In experiments on LaN (Fm-3m), the volume is 18.50 Å³/atom (diffraction). Within MACE-MPA-0 (machine-learned potential), rock-salt LaN is found to have an average volume per atom of 18.6 Å³/atom.

Within PBEsol, orthorhombic Gd2NiZn3 (Pmm2, orthorhombic) (under uniaxial strain of +0.75% in the [010] direction) is found to have a longest Ni–X distance (X = first-shell neighbor) of 2.508 angstrom and an average transverse strain of -0.297 %.